Calculations on PbZrO4 (space group P2/c) with HSEsol yield a net magnetization of 0.0 μ_B/atom.
With r2SCAN, we obtain for orthorhombic titanium nickel arsenide (TiNiAs) (space group Pnma) a net magnetization of 0.0 μ_B/atom.
Calculations on orthorhombic yttrium nickel silicide (Y3Ni2Si2) (space group Pbcm) (no spin) with r2SCAN yield a mass per unit volume of 5.51 g/cm^3 and a DOS at the Fermi level of 0.82 per eV per atom.
With HSE06, we obtain for rhombohedral lutetium aluminum oxide (Lu3AlO6) (space group R-3) a calculated energy gap of 6.1 eV.
With r2SCAN, we obtain for trigonal SrMg2P2O8 (space group P-3) a shear modulus G of 29 GPa and a Young's modulus of elasticity of 78 GPa.
With r2SCAN, we obtain for trigonal Ti3CN2 (space group P-3m1) a shear modulus G of 206 GPa and a Young's modulus of elasticity of 499 GPa.
Calculations on perovskite NiNdO3 (001) (space group Pnma) with r2SCAN yield a WF of 5.7 eV.
Calculations on defect chalcopyrite In2HgSe4 with r²SCAN+rVV10 yield an E_f of -0.6 eV per atom.
With r2SCAN, we obtain for the (112) surface of Au2RhIn (space group P4/mmm) a surface energy σ of 1.1 J m-2.
Calculations on trigonal Ti9O2N4 (11-26) (space group P-3c1) with r2SCAN yield a WF of 3.1 eV.
Calculations on triclinic Ni3Fe2(SeO3)6·2H2O (space group P-1) with r²SCAN+U+rVV10 yield an E_f of -1.1 eV per atom.
Calculations on rhombohedral sodium lead fluoride (NaPbF3) (space group R3c) with r2SCAN yield a bulk elastic modulus of 34 GPa.
Calculations on orthorhombic magnesium gallium tin nitride (MgGa2SnN4) (space group Pmn21) with HSE06 yield a calculated energy gap of 2.6 eV.
With r2SCAN, we obtain for cubic intermetallic Ta2WRu (111) (space group Fm-3m) a surface energy σ of 3.4 J m-2.
With PBEsol+DMFT at 600 K with U = 5.3 eV and no U on the anions, we obtain for rhombohedral magnesium iridium oxide (Mg3IrO6) (space group R3) (u: 5.3, double counting: following, bands: pbesol, kelvin: 600) a magnetic-ion contribution to the states at the poorer edge of the DMFT gap (0 if there is no gap or a wide band sets it) of 0.00 %.
With r²SCAN+U, we obtain for rhombohedral chromium vanadium oxide (CrVO3) (space group R3c) (remark: the magnetic order is undecided) a net magnetization of 0.0 μ_B/atom.
Calculations on Fe5B2 (space group Cmmm) with r2SCAN yield a bulk elastic modulus of 208 GPa.
With r2SCAN, we obtain for orthorhombic vanadium iron phosphide (VFeP) (space group Pnma) a mean atomic volume of 11 Å^3/atom.
With r²SCAN+U, we obtain for FeSiO3 (space group C2/c) an E_f of -2.5 eV per atom. As measured, FeSiO3 (Pbca) has a formation enthalpy of -1195 kJ/mol, or -2.477 eV/atom (298.15 K, critical evaluation of calorimetric and phase-equilibrium data).
With the RPA on formation and cohesion (on r²SCAN's orbitals), we obtain for orthorhombic titanium vanadium phosphide (TiVP) (space group Pnma) (remark: from hcp Ti) a formation energy in the random phase approximation of -1.101 eV per atom.
With derived from AFQMC on cohesion (with the RPA's size correction), we obtain for tetragonal InCu2BS4 (space group I-4) a correlation energy contribution to cohesion of 1.81 eV per atom.
With HSE06, we obtain for orthorhombic intermetallic BaCaPb (space group Pnma) a calculated energy gap of 0.6 eV.
With r2SCAN, we obtain for tetragonal intermetallic V2Ni9Cu (space group P4/mmm) a calculated energy gap of 0.0 eV.
With r2SCAN, we obtain for rhombohedral zinc hafnium oxide (ZnHfO3) (space group R-3c) a net magnetization of 0.0 μ_B/atom.
Calculations on zinc-blende BP with the RPA on the volume (on r²SCAN's orbitals) yield a RPA equilibrium volume of 11.65 Å^3/atom. As measured, it has a volume of 11.77 Å³/atom (diffraction).
With r²SCAN+rVV10, we obtain for orthorhombic cesium praseodymium silver telluride (CsPr2Ag3Te5) (space group Cmcm) a shear modulus G of 19 GPa and a Young's modulus of elasticity of 48 GPa.
Calculations on monoclinic AlSI (space group P21/c) with r2SCAN yield a shear modulus G of 7 GPa and a Young's modulus of elasticity of 18 GPa.
With r2SCAN, we obtain for PbY2O2 (space group I4/mmm) a mass per unit volume of 6.71 g/cm^3, a formation energy ΔE_cp relative to the most competing phases of -27 meV/atom, a cohesive energy per atom of 6.15 eV per atom and a DOS at the Fermi level of 0.24 per eV per atom.
Calculations on monoclinic strontium gallium iridium oxide (Sr2GaIrO6) (space group C2/m) with r²SCAN+DMFT at 600 K yield a magnetic-ion contribution to the states at the poorer edge of the DMFT gap (0 if there is no gap or a wide band sets it) of 0.00 %.
Calculations on hexagonal titanium vanadium germanide (Ti3V2Ge3) (space group P63/mcm) with r2SCAN yield a μ_0M (r2SCAN) of 0.00 T.
Calculations on orthorhombic intermetallic Fe7Ni5 (space group Cmmm) with r2SCAN yield a shear modulus G of 63 GPa and a Young's modulus of elasticity of 171 GPa.
Calculations on juangodoyite Na2CuC2O6 with r²SCAN+rVV10 yield a shear modulus G of 21 GPa and a Young's modulus of elasticity of 56 GPa.